{"compound": "bcc iron", "method": "LDA", "density of states within about 0.2 eV of the Fermi level [states/eV per atom]": 1.024, "mean Fermi velocity [10⁵ m/s]": 4.186, "spin polarisation near the Fermi level [%]": 33.03, "shear modulus (Hill average) [GPa]": 116.7, "Young's modulus (Hill average) [GPa]": 303.7, "elastic constant C11 [GPa]": 361.6, "experimental value": "shear modulus 81.6 GPa (293 K, soft), Young's modulus 205 GPa (polycrystal, mean of compiled measurements), C11 233.1 GPa (single crystal, 300 K)"}